Computed values

tetragonal AlYSc2O6 (P4/mmm) / MACE-MPA-0 (machine-learned potential) / volume per atom: 13.2 Å³/atom
tetragonal Ba3Mn2O7 (I4/mmm) / PBE+U / formation enthalpy: -2.53 eV/atom
FeCo2PdNi4 (P-4m2) / EAM (force field) / lowest zone-center optical phonon frequency (negative if imaginary): 128.7 cm^-1
monoclinic LaY5Al2O12 (Cm) / r2SCAN / minimum first-shell coordination distance d_min of Al: 1.760 Å / distance from aluminum to the furthest atom in its first coordination sphere: 1.781 Å
2H-zinc sulfide, shear strain of +2.4% between the [11-20] and [1-100] directions / PBE / ⟨dNN⟩: 2.353 Å / minimum first-shell coordination distance d_min of S: 2.353 Å / distance from sulfur to the furthest atom in its first coordination sphere: 2.363 Å
galena (lead sulfide) (Fm-3m) / r2SCAN / volume per atom: 26.6 Å³/atom [observed: volume = 26.15 Å³/atom (diffraction)]
rhombohedral Cd5ZnS6 (R3), (0001) in-plane biaxial strain of -2% / PBE0@PBE / computed bandgap: 2.93 eV
orthorhombic Sn3S2Se (Immm), (100) in-plane biaxial strain of -1% / PBEsol / distance from sulfur to the furthest atom in its first coordination sphere: 2.880 Å / strain perpendicular to the (100) plane: 0.789 %
rhombohedral Ag2Ta4O11 (R-3c) / r2SCAN / volume per atom: 12.2 Å³/atom
monoclinic Sr2CP2Cl2 (C2/m) / PET-OMat-S+D3(BJ) (machine-learned potential) (remark: without LO-TO splitting) / highest phonon wavenumber at q = 0 (without LO–TO splitting): 1309 cm^-1
ferroelectric orthorhombic zirconia, (001) in-plane biaxial strain of +1% / PBEsol / computed bandgap: 3.85 eV [observed: ZrO2 (phase not stated): band gap = 5.8 eV (gate oxide)]
monoclinic HfSiC2 (Pm) / PET-OMat-S (machine-learned potential) / K0: 182 GPa
Hf2ZrTi2N5 (Imm2), +3% biaxial strain in the (001) plane / PBEsol / length of lattice vector a: 3.203 Å / b: 4.548 Å / unit-cell edge length c: 15.26 Å / theoretical density: 9.172 g cm⁻³ / ⟨dNN⟩: 2.187 Å / minimum first-shell coordination distance d_min of Hf: 2.193 Å
rhombohedral barium titanate (R3m) / SevenNet-0 (machine-learned potential) / volume per atom: 13.5 Å³/atom [observed: volume = 12.84 Å³/atom (diffraction)]
rhombohedral nickel titanate (R3c) / PBEsol / volume per atom: 9.8 Å³/atom [observed: NiTiO3 (R-3): volume = 10.11 Å³/atom (diffraction)]
tetragonal SrAl2ZrO6 (I-42m), under an applied pressure of 2.5 GPa / mBJ / computed bandgap: 3.89 eV
cubic GeFe2O4 (Fd-3m), ferromagnetic configuration / PBE / magnetic moment per atom: 1.15 μ_B/atom
orthorhombic LaNiHgSi (Cmmm), (001) in-plane biaxial strain of +2% / PET-OMat-S (machine-learned potential) / volume per atom: 21.1 Å³/atom
hcp cobalt (P6_3/mmc) / LDA / magnetic moment per atom: 1.44 μ_B/atom [observed: saturation moment per atom = 1.72 μB (bulk)]
triclinic Ge2HfSiN4O2 (P1), [010] axis strained uniaxially by +1% / PET-OMAD-S (machine-learned potential) / volume per atom: 14.8 Å³/atom
trigonal magnesium silicon nitride (P3m1) / HSEsol / computed bandgap: 2.72 eV [observed: MgSiN2 (Pna21): band gap = 5.6 eV (X-ray emission and absorption)]
Cd6S2SeTe3 (Cm) / Stillinger-Weber (force field) / lowest zone-center optical phonon frequency (negative if imaginary): 57.27 cm^-1
AlBN2 (P3m1), +1.2% uniaxial strain along [0001] / PBE / strain energy: 2.233 meV atom⁻¹ / uniaxial stress (tension positive): 6.997 GPa
defect chalcopyrite zinc indium selenide / TPSS (remark: doubtful: it includes the strain energy of another functional's geometry) / energy relative to the Aem2 phase: -9.990 meV atom⁻¹